Q: What does HSE give for BeCd2O3 (space group Imm2) (-1.6% biaxial strain in the (001) plane)?
A: The longest center-to-vertex distance in the O coordination polyhedron is 1.805 Å and the εzz (z normal to the (001) plane) is 1.998 %.

Task: estimate the HSE result for Au5Ag (space group Cmmm).
Answer: calculated band gap 0.00 eV

Task: estimate the optPBE-vdW result for AgBi3S6 (space group P-1) (uniaxially strained by -1.6% along [010]).
Answer: frequency of the lowest Γ-point optical mode (negative values denote imaginary frequencies) 29.82 1/cm

Q: What does HSEsol give for MgCdSe2 (space group P-4m2)?
A: The calculated band gap is 2.33 eV.

Task: estimate the r²SCAN+D3(BJ) result for PdNiTe4 (space group P2/m) (shear strain of +4.5% between the [001] and [010] directions).
Answer: mean NN distance 2.603 Å, minimum first-shell distance around Pd 2.673 Å and longest center-to-vertex distance in the Pd coordination polyhedron 2.710 Å

Task: estimate the TM result for Ba2Y2Ag2SeS5 (space group Cm).
Answer: hole effective mass mh* harmonically averaged over directions 0.557 m₀

Task: estimate the GGA-PBEsol result for Zn4SSe2Te (space group I-4) (remark: doubtful).
Answer: mean electronic dielectric constant ε∞ 7.599 and polarization-averaged long-wavelength refractive index 2.756

Experimentally, unstrained FeCo2Ge (Fm-3m) has a saturation moment per atom of 1.498 μB (polycrystal, saturation magnetization).
Q: What does WC give for Heusler FeCo2Ge (space group Fm-3m) (+2.4% uniaxial strain along [110])?
A: The magnetization M is 1.36 Bohr magnetons per atom.

Task: estimate the r²SCAN result for Ba2ZrTiS6 (space group Fm-3m) (remark: doubtful: the gap is so narrow that the bands may be inverted).
Answer: CBM effective mass 0.24 m₀

Task: estimate the r²SCAN result for GaAlSb2 (space group R3m) (under biaxial strain of -1.2% in the (0001) plane).
Answer: calculated band gap 0.76 eV

Q: What does r²SCAN give for Cd2AsCl (space group I-42d)?
A: The CBM effective mass is 0.12 m₀.

Task: estimate the GGA-PBEsol result for FeTe5 (space group C2/m).
Answer: calculated density 6.930 g/cm^3, mean NN distance 2.718 Å, length of lattice vector a 7.702 Å, lattice constant b 12.12 Å, length of lattice vector c 7.390 Å and β (conventional cell) 105.4 degrees